Simulation summary

compound & symmetry & case & experimental value & method & remark & result \\
\hline
demicheleite-(Cl) (BiSCl) & - & - & volume = 25.33 Å³/atom (diffraction) & B3LYP & it relaxed far from the starting structure & V/N 34.1 Å^3/atom \\
Cs2W3O9(TeO3) & P63 & - & - & GGA-PBE & - & G (polycrystalline average) 22.3 GPa; E (polycrystalline average) 57.5 GPa; Poisson coefficient ν in the isotropic approximation 0.288; elastic constant C11 133 GPa; elastic constant C12 55.0 GPa; elastic constant C13 22.6 GPa \\
FeI₂ & P3̄m1 & - & ordered moment = 3.7 μB (CdI2 type, for Fe) & PBE+D3 & D3 may have made this false & m_spin(Fe) 3.41 μ_B \\
Cr₂GaC & P6₃/mmc & - & - & PBE+D3 & - & m_spin(Cr) 0.51 μ_B \\
CsBa₂SnS₄Cl & P2₁/c & - & - & r²SCAN & - & a-axis lattice constant 10.039 Å; b 8.904 Å; lattice parameter c 12.676 Å; unit-cell angle β 90.87 degrees \\
OsTe2 & Pa-3 & - & - & r2SCAN-L & - & formation enthalpy -0.09 eV/atom \\
L21 Fe₂VSn & - & - & volume = 13.23 Å³/atom (diffraction) & AM05 & - & V/N 12.9 Å^3/atom \\
KEuPSe₄ & P2₁/m & using the r2SCAN-rVV10 relaxed structure & optical gap = 1.88 eV (at an unstated temperature) & HISS & - & calculated smallest direct band-gap energy E_g,dir 2.20 eV \\
Ba6Ge25 & P4132 & - & - & HSE06+D3 & - & formation enthalpy -0.35 eV/atom \\
alpha-LiBO₂ & - & - & a = 5.853, b = 4.346 Å (monoclinic, infinite BO2 chains, single crystal, P2_1/c setting, single-crystal XRD, on the paper's own axes) & r2SCAN+D4 & - & a-axis lattice constant 5.842 Å; b 4.349 Å; lattice parameter c 6.327 Å; unit-cell angle β 116.02 degrees \\
Bi₂O₂Se & I4/mmm & - & a = 3.886, c = 12.207 Å (high-resolution X-ray diffraction) & SCAN & - & a-axis lattice constant 3.889 Å; lattice parameter c 12.280 Å \\
rutile MnF₂ & - & - & volume = 13.10 Å³/atom (diffraction) & LAK & - & V/N 13.2 Å^3/atom \\